| Compound | Space group | Case | Theory | Remark | Volume [Å³/atom] | expt. |
|---|---|---|---|---|---|---|
| Si6H16O4P2 | P-1 | - | rVV10 | - | 13.0 | - |
| 3R-Nb₂CS₂ | - | -1.6% uniaxial strain along [11-20] | rev-vdW-DF2 | - | 15.7 | unstrained Nb2CS2 (R-3m): volume 15.76 Å³/atom (diffraction) |
| ScFeO3 | R-3c | - | SCAN+rVV10 | - | 10.6 | - |
| monoclinic C₁₂H₁₄N₄O₂ | P2₁/c | at 6 GPa | HSE06+D3 | - | 7.1 | C12H14N4O2 (P21/c) at ambient pressure: volume 9.33 Å³/atom (288 K, diffraction) |
| cubic Kr | Fm3̄m | at 1 GPa | HSE06+D3 | - | 42.5 | - |
| C10H12N2O8S2 | P-1 | - | PET-OMat-S+D3(BJ) (machine-learned potential) | - | 10.3 | volume 10.53 Å³/atom (diffraction) |
| tetragonal RbAgHgS₂ | I4̄m2 | - | DFT (r2SCAN) | - | 25.5 | - |
| beta-BaCu₂S₂ | - | -0.75% uniaxial strain along [110] | DFT (r2SCAN) | - | 19.1 | unstrained BaCu2S2 (Pnma): volume 19.67 Å³/atom (diffraction) |
| orthorhombic GeSiC | Ima2 | - | DFT (r2SCAN) | - | 13.6 | - |
| monoclinic C₄H₁₀N₂S₄ | P2₁/c | at 8 GPa | r²SCAN+D3(BJ) | doubtful: the k-mesh, or the interpolation on it, may be too coarse | 8.6 | - |
| rhombohedral Hg₄SnSe₂Te₃ | R3m | - | PET-OMAD-S (machine-learned potential) | - | 25.9 | - |
| triclinic C₁₈H₁₀Cl₂O₂S₂ | P1̄ | at 1 GPa | MACE-MPA-0+D3(BJ) (machine-learned potential) | - | 11.1 | C18H10Cl2O2S2 (P-1) at ambient pressure: volume 11.20 Å³/atom (130 K, diffraction) |
| rhombohedral Y₃Sc₃Al₂N₈ | R3m | - | hybrid DFT (HSE06) | - | 11.7 | - |
| Sr2PtCu | P63/mmc | +3% biaxial strain in the (0001) plane | hybrid DFT (HSE06) | - | 34.1 | - |
| tetragonal Au₅Cu₃ | I4mm | at 4 GPa | hybrid DFT (HSE06) | - | 15.1 | - |
| rhombohedral Sn | R3̄m | - | optB86b-vdW | - | 27.2 | Sn (I41/amd): volume 27.05 Å³/atom (diffraction) |